Calculated properties

| formula | space group | case | functional | calculated min. direct gap [eV] | measured |
|---|---|---|---|---|---|
| cassiterite (stannic oxide) | - | - | DFT (PBEsol) | 0.664 | band gap = 3.7 eV (rutile) |
| rhombohedral Ga₇P₄As₃ | R3 | ε_biax = +1% in the (0001) plane, all other strains zero | HSE06@PBE | 1.885 | - |
| α-GeSe | Pnma | -2.4% biaxial strain in the (100) plane, other dimensions held | HSE06@PBE | 0.991 | unstrained GeSe (Pnma): smallest direct gap = 1.15 eV (single crystal, room-temperature absorption) |
| monoclinic lanthanum orthoborate | - | - | HSE06 hybrid DFT | 6.537 | - |